Simulation summary

## tetragonal dichromium boride, uniaxial strain ∥ [001]: +2%
MN15-L results
reflectivity at 589 nm: 61.02 %
589 nm refractive index: 3.540
k (589 nm): 3.965
193 nm refractive index: 1.422
k (193 nm): 2.560

## RbCuWO<sub>4</sub> (I-4, #82), biaxially strained by -3% in the (001) plane
hybrid DFT (HSE06) results
calculated energy band gap: 3.20 eV

## Pd<sub>3</sub>Ga (Pm-3m, #221)
PET-MAD-S 1.6 (machine-learned potential) results
bulk modulus K: 160 GPa

## VNi<sub>7</sub>Ge<sub>2</sub> (I4/mmm, #139)
MACE-MPA-0 (machine-learned potential) results
G<sub>H</sub>: 55.49 GPa
Young's modulus (Voigt–Reuss–Hill average): 149.1 GPa
elastic stiffness c11: 202.3 GPa
elastic stiffness c12: 142.5 GPa
elastic stiffness c13: 136.6 GPa
elastic stiffness c33: 193.4 GPa

## Sb2Te3 (R-3m), -0.75% biaxial strain in the (10-10) plane
rev-vdW-DF2 results
cell volume per atom: 31.8 Å³ per atom

## CuInBr4 (I-4)
DFT (PBEsol) results
bulk modulus K: 8 GPa

## Ni2CuSn (Fm-3m), +3% uniaxial strain along [110], other dimensions held
rev-vdW-DF2 results
electronic density of states near the Fermi level (within about 0.2 eV): 0.554 states/eV per atom
average Fermi velocity: 6.090 10⁵ m/s

## MoMnFeZn (F-43m, #216), using the MoMnFeAl cell parameters
PET-OMat-S (machine-learned potential) results
G<sub>H</sub>: 81.79 GPa
Young's modulus (Voigt–Reuss–Hill average): 216.8 GPa
elastic stiffness c11: 268.9 GPa
elastic stiffness c12: 175.4 GPa
elastic stiffness c44: 118.9 GPa
Poisson's ratio (Voigt–Reuss–Hill average): 0.325

## In<sub>6</sub>GaAs<sub>7</sub> (R3, #146), using the In<sub>6</sub>GaP<sub>7</sub> cell parameters
r2SCAN+rVV10 results
calculated energy band gap: 0.80 eV

## Te<sub>4</sub>As<sub>3</sub>PO<sub>2</sub> (Cm, #8)
HSE06+D3(BJ) results
remark: doubtful: it includes the strain energy of another functional's geometry
formation enthalpy: -0.12 eV/atom

## Sn<sub>4</sub>SeS<sub>3</sub>Te<sub>4</sub> (Cm, #8), shear strain of +3.6% between the [010] and [100] directions
r2SCAN+D3(BJ) results
electronic density of states near the Fermi level (within about 0.4 eV): 0.176 states/eV per atom
energy relative to the unstrained structure: 1.061 meV per atom
stress in shear: 0.337 GPa

## HgBeP (P6<sub>3</sub>/mmc, #194)
DFT (r2SCAN) results
theoretical density: 7.423 g cm⁻³
mean NN distance: 2.455 angstrom
unit cell dimension a: 3.660 angstrom
cell parameter along the c axis: 9.279 angstrom
avg. NN distance at the Hg site (12 neighbors): 3.138 angstrom

## Np<sub>2</sub>Rh<sub>2</sub>Sn (P4/mbm, #127), uniaxial strain ∥ [001]: +1%
DFT (r2SCAN) results
electronic density of states near the Fermi level (within about 0.2 eV): 0.906 states/eV per atom
spin polarisation in the vicinity of the Fermi level: 50.03 %
max. atomic spin moment m<sub>s</sub>: 3.335 μ_B
energy relative to the unstrained structure: 0.518 meV per atom
uniaxial tensile stress (negative in compression): 0.865 GPa

## SrZrTeO<sub>6</sub> (P312, #149)
DFT (PBEsol) results
formation enthalpy: -2.44 eV/atom

## CaMnSb<sub>2</sub> (P4/nmm, #129), biaxially strained by +3% in the (001) plane
AM05 results
calculated energy band gap: 0.00 eV

## Sr<sub>2</sub>Pt<sub>6</sub>Si (C2/m, #12)
PET-OMat-S (machine-learned potential) results
G<sub>H</sub>: 41.32 GPa
Young's modulus (Voigt–Reuss–Hill average): 111.8 GPa
Poisson's ratio (Voigt–Reuss–Hill average): 0.353
polycrystalline longitudinal sound velocity: 3.695 km s⁻¹
speed of sound (shear waves, polycrystal): 1.761 km s⁻¹
θ<sub>D</sub> from the mean sound velocity: 220.9 K

## naphthalene (C<sub>10</sub>H<sub>8</sub>)
rVV10 results
calculated minimum direct band gap: 3.024 eV
expt.: optical gap 3.9 eV (lowest singlet exciton)

## CsSrP (P4/nmm, #129), using the CsCaP cell parameters
r2SCAN+D4 results
calculated minimum direct band gap: 1.719 eV

## ullmannite-type IrBiSe, uniaxial strain ∥ [111]: -1.6%
DFT (PBEsol) results
electron band mass: 0.25 mₑ

## BiTe2Br4 (P-1)
rev-vdW-DF2 results
calculated minimum direct band gap: 0.914 eV

## IrCo<sub>5</sub>Ag<sub>2</sub> (Amm2, #38), uniaxial strain ∥ [001]: +0.5%
DFT (r2SCAN) results
electronic density of states near the Fermi level (within about 0.2 eV): 0.695 states/eV per atom
spin polarisation in the vicinity of the Fermi level: -64.16 %
max. atomic spin moment m<sub>s</sub>: 2.108 μ_B
energy relative to the unstrained structure: 0.145 meV per atom
uniaxial tensile stress (negative in compression): 0.736 GPa

## Ga<sub>2</sub>Al<sub>3</sub>N<sub>5</sub> (Imm2, #44), shear strain of +4.5% between the [001] and [100] directions
DFT (PBEsol) results
harmonic mean of the directional hole effective masses: 0.595 mₑ
energy relative to the unstrained structure: 11.40 meV per atom
stress in shear: 7.492 GPa

## TiV<sub>2</sub>CrC<sub>4</sub> (R3m, #160), using the ZrV<sub>2</sub>CrC<sub>4</sub> cell parameters
DFT (PBEsol) results
electronic density of states near the Fermi level (within about 0.2 eV): 0.587 states/eV per atom
spin polarisation in the vicinity of the Fermi level: 16.89 %
max. atomic spin moment m<sub>s</sub>: 1.401 μ_B

## Zr<sub>2</sub>Nb<sub>2</sub>AlGa (P4/nmm, #129)
DFT (r2SCAN) results
cell volume per atom: 19.2 Å³ per atom

## Cr<sub>2</sub>AlN (P6<sub>3</sub>/mmc, #194)
HSEsol results
electronic density of states near the Fermi level (within about 0.2 eV): 0.321 states/eV per atom
spin polarisation in the vicinity of the Fermi level: 11.08 %
max. atomic spin moment m<sub>s</sub>: 2.405 μ_B

## WCoRu<sub>3</sub> (Cm, #8)
PET-OMat-S (machine-learned potential) results
G<sub>H</sub>: 139.8 GPa
Young's modulus (Voigt–Reuss–Hill average): 357.1 GPa
Poisson's ratio (Voigt–Reuss–Hill average): 0.277
polycrystalline longitudinal sound velocity: 5.838 km s⁻¹
speed of sound (shear waves, polycrystal): 3.243 km s⁻¹
θ<sub>D</sub> from the mean sound velocity: 450.1 K

## LiAuSe (Cmcm, #63)
DFT (PBEsol) results
formation enthalpy: -0.57 eV/atom

## YNi<sub>2</sub>Ge<sub>2</sub> (P4/nmm, #129), using the YPt<sub>2</sub>Ge<sub>2</sub> cell parameters
hybrid DFT (HSE06) results
electronic density of states near the Fermi level (within about 0.2 eV): 0.427 states/eV per atom

## BaTiP<sub>2</sub> (R-3m, #166)
rev-vdW-DF2 results
lowest optical-branch frequency at the BZ center (negative for an imaginary mode): 107.1 1/cm

## rhombohedral lanthanum aluminate (R-3c, #167)
MACE-MPA-0+D3(BJ) (machine-learned potential) results
remark: doubtful: the cell is unstable against strain in DFT
bulk modulus K: 195 GPa
expt.: bulk modulus 190 GPa

## Y2FeNiGe4 (Amm2)
DFT (PBEsol) results
formation enthalpy: -0.68 eV/atom

## SrCa<sub>3</sub>O<sub>4</sub> (Pm-3m, #221)
SevenNet-l3i5 (machine-learned potential) results
cell volume per atom: 15.1 Å³ per atom